First-principles data

1. Ra₂Mg₄Se₅S [C2]: DFT-HSE06 E_form -1.66 eV/atom
2. SnSb₂Te₄ [R-3m]: r2SCAN+rVV10 volume 32.5 A^3/atom; vs experiment: volume 31.94 Å³/atom (diffraction)
3. Ca₂Mg₂Se₃S [Amm2]: DFT-HSE06 volume 24.9 A^3/atom
4. BeCdSn2SbAs3 [Cm], -2.4% biaxial strain in the (001) plane: DFT-HSE06 (remark: doubtful: the gap is so narrow that the bands may be crossed or inverted) computed band gap 0.14 eV